Within DFT-PBE, tetragonal HfO₆Pb₂Sn (P4/mmm, no. 123) (remark: doubtful) is found to have a hole conductivity effective mass (directional harmonic mean) of 1.701 m0.
orthorhombic ordered Mg₀.₄Cd₀.₂Zn₀.₄O (Imm2, no. 44) was studied in DFT-r2SCAN, where its static dielectric constant equals 8.0.
tetragonal MoO₁₂Te₃ (P4/m, no. 83) was studied in DFT-PBEsol (remark: doubtful), where its hole conductivity effective mass (directional harmonic mean) equals 1.589 m0.
trigonal Al₂GaIn₉Se₉Te₃ (P31m, no. 157) (biaxial ε∥ = +1%, (0001) plane) was studied in PBE+D3(BJ), where its hole conductivity effective mass (directional harmonic mean) equals 0.125 m0, its E_strain equals 1.426 meV atom⁻¹ and its mean in-plane stress σ∥ (positive = tensile) equals 0.754 GPa.
Within PET-OMat-S (machine-learned potential), alpha-Ga2O3 (R-3c) (+1.2% biaxial strain in the (0001) plane) is found to have an average volume per atom of 10.3 Å³/atom. In experiments on unstrained Ga2O3 (C2/m), the volume is 10.44 Å³/atom (273 K, diffraction).
Within LAK, hexagonal HfN₂Ta (P6̄m2, no. 187) is found to have an E_f of -1.31 eV/atom.
Within Stillinger-Weber (force field), Zn5S4Se (R3m) is found to have a frequency of the lowest Γ-point optical mode (negative values denote imaginary frequencies) of 46.75 cm⁻¹.
TiW3N2 (Imm2) was studied in BLYP (remark: doubtful: it includes the strain energy of another functional's geometry), where its E_f equals -0.39 eV/atom.
Within DFT-PBEsol, NbP (I41md) (+0.75% biaxial strain in the (110) plane) is found to have an E_strain of 2.273 meV atom⁻¹ and a mean in-plane stress σ∥ (positive = tensile) of 3.340 GPa.
InGa2Al2Sb5 (R3m) was studied in PET-OMat-S (machine-learned potential), where its elastic tensor component C44 equals 21.98 GPa.
Within DFT-PBEsol, BaFe2P2 (I4/mmm) is found to have an average volume per atom of 17.4 Å³/atom. In experiments on BaFe2P2 (I4/mmm), the volume is 18.35 Å³/atom (diffraction).
CoCuRh4O8 (F-43m) (-2.25% uniaxial strain along [001]) was studied in DFT-PBEsol, where its calculated energy gap equals 0.00 eV.
monoclinic ordered Sn₀.₅Si₁.₅GeC (Pm, no. 6) was studied in DFT-PBE, where its E_f equals 0.21 eV/atom.
tetragonal ordered SnCdSe₁.₅Te₀.₅ (P4/mmm, no. 123) was studied in PET-OMAD-S (machine-learned potential), where its elastic tensor component C44 equals 15.18 GPa, its νH equals 0.305, its longitudinal wave velocity of the polycrystalline aggregate equals 3.579 km s⁻¹, its shear sound speed (polycrystalline) equals 1.895 km s⁻¹ and its ΘD (elastic) equals 214.6 K.
Within DFT-PBEsol, rhombohedral Cd₄S₅Sr (R3̄m, no. 166) (under an applied pressure of 1.5 GPa) is found to have an average volume per atom of 20.6 Å³/atom.
tetragonal GeSiW (I4mm, no. 107) (biaxial ε∥ = +1.5%, (001) plane) was studied in DFT-PBE, where its average volume per atom equals 14.9 Å³/atom.
trigonal AsBiGe₂Te₅ (P3m1, no. 156) was studied in HSE06@PBE, where its calculated energy gap equals 0.49 eV.
Within DFT-PBE, hexagonal Co₃GeSi₂W₃ (P6̄2m, no. 189) is found to have an E_f of -0.19 eV/atom.
Within SevenNet-l3i5 (machine-learned potential), trigonal Al₂Ga₄N₃P₃ (P3m1, no. 156) is found to have a frequency of the lowest Γ-point optical mode (negative values denote imaginary frequencies) of 54.10 cm⁻¹.
orthorhombic AgBiCuSn (Pmm2, no. 25) was studied in PET-OMat-S (machine-learned potential), where its GH equals 12.60 GPa, its E_Hill equals 35.34 GPa, its νH equals 0.402, its longitudinal wave velocity of the polycrystalline aggregate equals 2.930 km s⁻¹, its shear sound speed (polycrystalline) equals 1.184 km s⁻¹ and its ΘD (elastic) equals 140.3 K.
Within DFT-HSE06, InScZnO4 (R3m) is found to have a calculated energy gap of 3.60 eV.
Within DFT-PBEsol, FeNiB (Ima2) is found to have a distance from boron to the furthest atom in its first coordination sphere of 2.150 angstrom.
Within Stillinger-Weber (force field), rhombohedral S₂Se₅Zn₇ (R3m, no. 160) is found to have a bulk modulus of 74 GPa.
orthorhombic AlCoNb (Amm2, no. 38) (uniaxial strain ∥ [010]: -0.5%) was studied in DFT-PBEsol, where its density of states N(E) averaged over approximately EF ± 0.4 eV equals 0.946 states/eV per atom, its E_strain equals 0.371 meV atom⁻¹ and its uniaxial stress (+ tensile, − compressive) equals -1.555 GPa.
rhombohedral In₃LiPt₂ (R3m, no. 160) was studied in PET-OMat-S (machine-learned potential), where its average volume per atom equals 21.9 Å³/atom.
cubic Cl₃HgK (Pm3̄m, no. 221) was studied in DFT-PBEsol, where its νH equals 0.373, its longitudinal wave velocity of the polycrystalline aggregate equals 3.433 km s⁻¹, its shear sound speed (polycrystalline) equals 1.544 km s⁻¹ and its ΘD (elastic) equals 169.4 K.
Within DFT-PBEsol, monoclinic Ag₃Bi₂Ni₃ (Pm, no. 6) is found to have a density of states N(E) averaged over approximately EF ± 0.2 eV of 0.556 states/eV per atom.
SnWO5 (I4mm) was studied in RPBE (remark: doubtful: it includes the strain energy of another functional's geometry), where its E_f equals -1.59 eV/atom.
Within SCAN, orthorhombic ordered GaTe₀.₅S₀.₅ (Fmmm, no. 69) (under an applied pressure of 1.5 GPa) is found to have a calculated energy gap of 0.00 eV.
SnSiO4 (Cmmm) (-2% biaxial strain in the (001) plane) was studied in SCAN, where its E_strain equals 12.48 meV atom⁻¹ and its mean in-plane stress σ∥ (positive = tensile) equals -10.06 GPa.
Within DFT-PBE, tetragonal O₆RuSr₂Ti (I4/m, no. 87) (remark: doubtful) is found to have a density of states N(E) averaged over approximately EF ± 0.2 eV of 0.248 states/eV per atom and a largest on-site spin moment of 1.369 μB.
WMo3S7Se (P3m1) was studied in DFT-PBE, where its calculated energy gap equals 0.63 eV.